{"formula": "ScHfCoZn intermetallic", "sg": "P4mm", "xc": "HSEsol", "remark": "doubtful: the cell isn't fully relaxed", "DOS within ~0.4 eV of EF [states/eV per atom]": 0.451, "spin polarization near the Fermi level [%]": 15.60, "largest single-site spin moment (m_max) [μB]": 1.713}
{"formula": "IrPdNi2Si2", "sg": "P4mm", "case": "neutral Pd-on-Si antisite (next to 1 Ir, 4 Ni and 4 Pd), 24-atom cell", "xc": "DFT-HSE06", "DOS within ~0.4 eV of EF [states/eV per atom]": 0.452}
{"formula": "Y₂ZrPd₉ intermetallic", "sg": "P4/mmm", "case": "Pt substituting for Pd (site 4 of 4), substitution level 1/18", "xc": "DFT-PBEsol", "DOS within ~0.4 eV of EF [states/eV per atom]": 0.474}
{"formula": "PdAu₂In intermetallic", "sg": "I4̄m2", "case": "neutral Au monovacancy (site 2 of 2), 32 atoms per supercell", "xc": "r2SCAN+SOC", "DOS within ~0.4 eV of EF [states/eV per atom]": 0.335}
{"formula": "PtTa₂S₂Se₄", "case": "P substituting for Se (3-fold site) in a sheet, doped with 25% phosphorus", "xc": "SOGGA", "DOS within ~0.4 eV of EF [states/eV per atom]": 0.361}
{"formula": "Au₅GaSn₄ intermetallic", "sg": "P1", "case": "neutral Sn-on-Au antisite (site 5 of 5), 30 atoms per supercell", "xc": "r2SCAN-L", "DOS within ~0.4 eV of EF [states/eV per atom]": 0.397}
{"formula": "TaNb₄Ga₃ intermetallic", "sg": "C2/c", "xc": "MS-PBEl", "DOS within ~0.4 eV of EF [states/eV per atom]": 0.641}
{"formula": "UFe4Al8", "sg": "C2/m", "xc": "DFT-HSE06", "DOS within ~0.4 eV of EF [states/eV per atom]": 0.370, "spin polarization near the Fermi level [%]": -24.89, "largest single-site spin moment (m_max) [μB]": 2.492, "expt.": "UFe4Al8 (I4/mmm): ordered moment = 1.08 μB (single crystal, for Fe, 4.2 K, single-crystal neutron diffraction)"}
{"formula": "Ta₃AlC₂ MAX phase", "case": "Hf substituting for Ta (3-fold site), doped with 16.7% hafnium", "xc": "TM", "DOS within ~0.4 eV of EF [states/eV per atom]": 0.294}
{"formula": "Y₃AlN (yttrium aluminum nitride)", "sg": "Pm3̄m", "xc": "DFT-HSE06", "DOS within ~0.4 eV of EF [states/eV per atom]": 0.343}
{"formula": "Sc₂ZrCoCu₂Al₃", "sg": "Amm2", "case": "neutral Sc monovacancy, 36 atoms per supercell", "xc": "DFT-PBEsol", "DOS within ~0.4 eV of EF [states/eV per atom]": 0.855}
{"formula": "In₄AlN₂As₃", "sg": "P1", "case": "neutral interstitial N, 30 atoms per supercell", "xc": "SG4", "DOS within ~0.4 eV of EF [states/eV per atom]": 0.228}
{"formula": "LaCuP", "sg": "Cmcm", "xc": "DFT-r2SCAN", "DOS within ~0.4 eV of EF [states/eV per atom]": 0.577}
{"formula": "Ta2PdNiSi4", "sg": "Pm", "xc": "GAM", "DOS within ~0.4 eV of EF [states/eV per atom]": 0.423}
{"formula": "Zr₂Sn intermetallic", "sg": "P6₃/mmc", "case": "Mo substituting for Zr (11-fold site), substitution level 1/24", "xc": "DFT-PBEsol", "DOS within ~0.4 eV of EF [states/eV per atom]": 0.715}
{"formula": "Sn5HgSe6", "sg": "C2/m", "case": "neutral Sn vacancy (site 1 of 3), 36-atom cell", "xc": "DFT-HSE06", "DOS within ~0.4 eV of EF [states/eV per atom]": 0.268}
{"formula": "La₅AuSn₂ intermetallic", "sg": "Pbam", "xc": "r2SCAN+SOC", "DOS within ~0.4 eV of EF [states/eV per atom]": 0.879}
{"formula": "Sc₃Cu₂Zn₃ intermetallic", "sg": "P6̄2m", "xc": "HSE12", "DOS within ~0.4 eV of EF [states/eV per atom]": 0.547}
{"formula": "NbMoAs₃ (niobium molybdenum arsenide)", "sg": "Cm", "xc": "DFT-PBEsol", "DOS within ~0.4 eV of EF [states/eV per atom]": 0.449, "mixing energy relative to Mo₂As₃ and Nb₂As₃ in the C2/m structure [meV/atom]": 0.081}
{"formula": "TiWNiCu intermetallic", "sg": "P4mm", "case": "Pt substituting for Cu, substitution level 1/8", "xc": "DFT-r2SCAN", "DOS within ~0.4 eV of EF [states/eV per atom]": 0.740, "spin polarization near the Fermi level [%]": 10.83, "largest single-site spin moment (m_max) [μB]": 0.676}
{"formula": "Ca₃LaTi₄O₁₂ (calcium lanthanum titanium oxide)", "sg": "Pm", "case": "F substituting for O (site 4 of 8), substitution level 1/24", "xc": "r2SCAN+D3(BJ)-ATM", "DOS within ~0.4 eV of EF [states/eV per atom]": 0.279}
{"formula": "Ni₂Ge (dinickel germanide)", "sg": "P6₃/mmc", "case": "Sn substituting for Ge, substitution level 1/12", "xc": "DFT-PBEsol", "DOS within ~0.4 eV of EF [states/eV per atom]": 0.578}
{"formula": "chromium gallium carbide MAX phase", "case": "Co substituting for Cr, substitution level 1/16", "xc": "DFT-r2SCAN", "remark": "doubtful: the cell isn't fully relaxed", "DOS within ~0.4 eV of EF [states/eV per atom]": 0.706, "spin polarization near the Fermi level [%]": 46.31, "total magnetization of the cell [μB]": 28.24, "largest single-site spin moment (m_max) [μB]": 2.227}
{"formula": "NbMoSeTe₃", "sg": "P3m1", "xc": "DFT (LDA)", "DOS within ~0.4 eV of EF [states/eV per atom]": 0.572, "largest single-site spin moment (m_max) [μB]": 0.000}